Simulation summary

Within PET-OMat-S (machine-learned potential), NbWAl10 (space group R-3, rhombohedral) (-1% uniaxial strain along [0001]) is found to have an atomic volume of 15.8 Å³/atom.

ordered W0.5Mo0.5SSe (space group P-6m2, hexagonal) was studied in GFN1-xTB (tight binding) (remark: doubtful: it relaxed to a cell whose proportions differ from the given one's by over 8%), where its calculated band-gap energy equals 0.52 eV. Measurements on W0.5Mo0.5SSe (alloy, P63/mmc) find an optical gap of 1.74 eV (nanostructure, UV-Vis absorbance).